Computed values

[r²SCAN shifted to the HSE06 gap] Rb2CuCl4·2H2O (P4_2/mnm): refractive index at 589 nm (across c) = 1.65, refractive index at 589 nm (along c) = 1.64 [experimental value: refractive index 1.648 (at 589 nm, in the basal plane, grain immersion in white light), refractive index 1.621 (at 589 nm, along c, grain immersion in white light)]
[r²SCAN shifted to the HSE06 gap] Ca2BiSbO6 (R-3): refractive index at 589 nm (across c) = 2.18, refractive index at 589 nm (along c) = 2.09